DFT results

BaRh₅As₃ (Cmcm, orthorhombic) / DFT (r2SCAN) / computed bandgap: 0.0 eV
LiLaO₂ (P2₁/c, monoclinic) / hybrid DFT (HSE06) / computed bandgap: 5.2 eV
La2Ni7 (R-3m) / DFT (r2SCAN) / computed bandgap: 0.0 eV
AlGeP (P3m1, trigonal) / DFT (r2SCAN) / computed bandgap: 1.0 eV
SbI (C2/m, monoclinic) / hybrid DFT (HSE06) / computed bandgap: 1.5 eV
CsAuTe (Pmma) / DD-RSH-CAM with spin-orbit coupling / computed bandgap: 2.2 eV
LaBi₂O₄Cl (P4/mmm, tetragonal) / GW (G0W0 from HSE06) / computed bandgap: 2.9 eV [experimental value: LaBi2O4Cl (P21/c): band gap = 2.79 eV (powder, optical absorption edge)]
CaGd₄O₇ (P1̄, triclinic) / hybrid DFT (HSE06) / computed bandgap: 5.3 eV
Ba₂ZnAs₂ (Ibam, orthorhombic) / hybrid DFT (HSE06) / computed bandgap: 1.2 eV
LaMnSi₂ (Cmcm, orthorhombic) / DFT (r2SCAN) / computed bandgap: 0.0 eV
CaGa₂O₄ (C2, monoclinic) / hybrid DFT (HSE06) / computed bandgap: 4.6 eV
MgMoO₄ (P1̄, triclinic) / DFT (r2SCAN) / computed bandgap: 3.0 eV [experimental value: MgMoO4 (C2/m): band gap = 4.97 eV (single crystal, optical absorption edge)]